1. trigonal HgSrBaSb2 (P3m1): DFT (PBEsol) formation enthalpy -0.77 eV per atom
2. rhombohedral GaInSe2 (R3m): PBE+D3(BJ) polycrystalline shear modulus in the Voigt-Reuss-Hill approximation 16.96 GPa, VRH Young's modulus 42.58 GPa, C11 75.91 GPa, C12 21.76 GPa, C13 12.56 GPa
3. monoclinic Ta6CP5 (P2/m): DFT (PBEsol) calculated density 11.46 g/cm³, average nearest-neighbor distance ⟨dNN⟩ 2.366 Å, lattice parameter along the a axis 6.136 Å, b-axis lattice constant 3.393 Å, unit cell dimension c 8.717 Å, β (conventional cell) 91.28 degrees
4. LiAg2 (P2/m), +1% uniaxial strain along [010]: DFT (PBE) DOS within ~0.2 eV of EF 0.253 states/eV per atom
5. δ-SnAu, uniaxial strain ∥ [1-100]: +2%, transverse dimensions constant: MS2 DOS within ~0.2 eV of EF 0.332 states/eV per atom, mean Fermi speed 11.28 10⁵ m/s
6. monoclinic Sn5GeSi10 (P2), +2% (100) biaxial strain: DFT (PBEsol) cell volume per atom 24.8 Å³/atom
7. monoclinic Sc5YN6 (P2/m): PET-OMAD-S (machine-learned potential) softest optical mode frequency at q = 0 (negative if unstable) 163.8 cm^-1
8. hexagonal tin dioxide (SnO2) (P6222): DFT (PBEsol) computed Eg^dir 1.994 eV [measured: SnO2 (P42/mnm): band gap = 3.5 eV (n-type electrode)]
9. rhombohedral carbon (C) (R-3m): GFN1-xTB (tight binding) cell volume per atom 8.7 Å³/atom [measured: C (Fd-3m): volume = 5.67 Å³/atom (293 K, diffraction)]
10. K4SnS4 (P-43m): DFT (PBEsol) formation enthalpy -0.96 eV per atom
11. trigonal GaInSc2N4 (P3m1): B3LYP computed Eg^dir 2.752 eV
12. orthorhombic Ge2SSe (Amm2): rVV10 computed Eg^dir 0.883 eV [measured: Ge2SSe (alloy, Pnma): smallest direct gap = 1.38 eV (polarised absorption and photoreflectance)]
13. orthorhombic SnGeSi2O8 (Cmm2), -2% (001) biaxial strain: optB86b-vdW CBM effective mass 0.34 m₀
14. monoclinic Ge2Si3 (Cm), -2% (010) biaxial strain: DFT (PBEsol) average in-plane stress (tensile positive) -3.911 GPa
15. trigonal Ga2CO (P3m1), -1.5% [11-20] uniaxial strain: DFT (PBEsol) mean transverse normal strain 0.488 %
16. cubic Cd3Pd (Pm-3m), at the lattice parameters of ZrCd3: DFT (PBEsol) DOS within ~0.2 eV of EF 0.331 states/eV per atom, mean Fermi speed 11.60 10⁵ m/s, polycrystalline shear modulus in the Voigt-Reuss-Hill approximation 15.94 GPa, VRH Young's modulus 43.01 GPa, C11 59.25 GPa, C12 41.61 GPa
17. hexagonal SiGe3 (P-6m2), uniaxial strain ∥ [1-100]: +2%, transverse dimensions constant: GFN1-xTB (tight binding) strain-induced change in total energy 3.463 meV atom⁻¹, longitudinal stress in uniaxial tension (+) or compression (−) 2.306 GPa
18. orthorhombic SnPbRb2IBr5 (Pmmm): DFT (PBE) (remark: doubtful: it includes the strain energy of another functional's geometry) formation enthalpy -1.25 eV per atom
19. orthorhombic Ga10Ni2ScY (Pmmm), strained +1.5% in shear between [100] and [001]: DFT (LDA) average nearest-neighbor distance ⟨dNN⟩ 2.532 Å, shortest center-to-vertex distance in the Sc coordination polyhedron 2.836 Å, maximum distance from Sc to its first-shell neighbors 2.887 Å
20. orthorhombic TiSi2O6 (C222), +1% (001) biaxial strain: PW91 computed Eg^dir 4.072 eV
21. Ruddlesden-Popper MoSr2O4, +1.2% [110] uniaxial strain: DFT (PBEsol) DOS within ~0.2 eV of EF 0.367 states/eV per atom, strain-induced change in total energy 1.026 meV atom⁻¹, longitudinal stress in uniaxial tension (+) or compression (−) 1.981 GPa
22. orthorhombic CuAgO (Cmme): DFT (PBEsol) lattice parameter along the a axis 5.932 Å, b-axis lattice constant 7.559 Å, unit cell dimension c 3.916 Å, calculated density 7.088 g/cm³, average nearest-neighbor distance ⟨dNN⟩ 1.907 Å
23. monoclinic InB2N2P (Cm): rVV10 softest optical mode frequency at q = 0 (negative if unstable) -84.98 cm^-1
24. manganese disulfide (MnS2), sheet: DFT (r2SCAN) (remark: not the ground state) maximum atom-resolved spin moment 3.015 μB